- Al<sub>4</sub>InN<sub>5</sub> (C2/m, monoclinic): HSE06@PBE calculated band gap 4.26 eV; vs expt.: Al0.8In0.2N (alloy, P63mc): band gap 4.24 eV (film, along c, 300 K, spectroscopic ellipsometry)
- GeN<sub>8</sub>Si<sub>5</sub> (I-4, tetragonal), point defect Al<sub>Si</sub> (site 2 of 2), 1 out of 20: DFT (PBEsol) net spin moment of the cell 1 μB, largest spin moment on one atom 0.048 μB
- Cd4S3Se (P3m1), neutral S interstitial, 32-atom cell: DFT (r2SCAN) calculated widest gap near the Fermi level 0.893 eV, calculated gap between filled and empty levels 0.893 eV
- (11-20)-oriented CSi<sub>3</sub> surface (R3m, rhombohedral), t<sub>film</sub> = 9.9 Å: DFT (PBEsol) mean distance to the nearest neighbour 2.000 Å, distance between the film's outermost nuclei 9.893 Å, shortest distance between two atoms 1.829 Å
- (100)-oriented O<sub>4</sub>TaW surface (P-42<sub>1</sub>m, tetragonal), t<sub>film</sub> = 7.5 Å: DFT (PBE) mean distance to the nearest neighbour 1.955 Å, distance between the film's outermost nuclei 7.655 Å, shortest distance between two atoms 1.875 Å
- MnFeSSe (Pmm2): DFT (r2SCAN) (remark: doubtful: it includes the strain energy of another functional's geometry) energy of formation -0.33 eV/atom
- 1T-titanium diselenide, ultrathin sheet, 1-layer-thick film: PET-OMAD-S (machine-learned potential) (remark: doubtful: it includes the strain energy of another functional's geometry) energy of formation -1.12 eV/atom
- O<sub>6</sub>PbSrTi<sub>2</sub> (Fm-3m, cubic): GW (G0W0@PBE) calculated band gap 3.29 eV; vs expt.: Pb0.5Sr0.5TiO3 (alloy): optical gap 3.55 eV (film)
- Ruddlesden-Popper barium orthostannate: DFT (PBE) volume 16.9 Å³/atom; vs expt.: volume 16.17 Å³/atom (diffraction)
- AgInTe<sub>2</sub> (silver indium telluride) (R3m, rhombohedral), point defect V<sub>Te</sub><sup>0</sup> (next to 1 Ag and 3 In), 28-atom simulation cell, with respect to the elemental phases: DFT (PBE) defect formation energy 2.10 eV
- chalcopyrite AgInS2 (I-42d), (110) surface, 8.4 Å film: DFT (PBE) surface energy 0.34 J/m2
- wurtzite AlP (P63mc), (10-10) surface, 16.7 Å film: PBE+D3(BJ) ionization energy 5.68 eV
- FeCoPd2 (Pmmm): EAM (force field) volume 13.2 Å³/atom
- Ge<sub>2</sub>Sc<sub>2</sub>Te<sub>5</sub> (P-3m1, trigonal), point defect H<sub>i</sub><sup>0</sup>, 36-atom simulation cell, with respect to the elemental phases: vdW-DF-cx (remark: doubtful: it includes the strain energy of another functional's geometry) defect formation energy 1.95 eV
- GaGeO<sub>7</sub>ScSi (P1, triclinic), point defect B<sub>Ge</sub>, 1 out of 4: DFT (r2SCAN) substitution energy 0.50 eV
- (010)-oriented Ge<sub>3</sub>SiSn<sub>2</sub> surface (Cm, monoclinic), hydrogen-terminated film, 6.3 Å thick: DFT (PBEsol) electron affinity 3.43 eV